Calculated properties

crystal, symmetry, system, expt., functional, remark, total magnetic moment per atom [μB/atom]
Cu7Ni5, P3m1, under an applied pressure of 1.5 GPa, -, SOGGA, -, 0.15
LaMn2NSi, Cmcm, -0.75% [100] uniaxial strain, -, r2SCAN, -, 0.00
CaMnO2, P4/mmm, cell parameters taken from CaFeO2, -, r2SCAN, -, 0.91
FeZn6, Fm-3m, under biaxial strain of +3% in the (111) plane, -, LDA, -, 0.13
Ba2IrO6Sr, Fm-3m, -, -, GAM, -, 0.30
Li3ErBi2, P-3m1, -, -, PBEsol+SOC, -, 0.40
CoFe2Ni5, Cmmm, -, -, LDA, -, 1.24
Co2Fe3Mn3Pd2, P4mm, -, -, BEEF-vdW, -, 2.16
In2MoO8Sb, Cmmm, -, -, SCAN, -, 0.08
CsCl-type MnPd, -, under biaxial strain of +2.4% in the (001) plane, -, r2SCAN, not the ground state, 2.27
Fe3Ir, Immm, -, -, PBEsol, -, 2.07
Pt5Pu, R3m, -, -, PBEsol+SOC, -, 0.00
Ge2Ni2U, I4/mmm, under biaxial strain of +1% in the (100) plane, -, SCAN+rVV10, -, 0.00
PtPu, Pm-3m, -, PtPu (Cmcm): saturation moment per atom = 0.11 μB (magnetisation), LDA (VWN), -, 2.67
Ca2NiO3F, P4/nmm, -, -, HSE06, -, 0.14
Mn3Ni2Pd3Pt2, P4mm, -, -, PBEsol, -, 1.25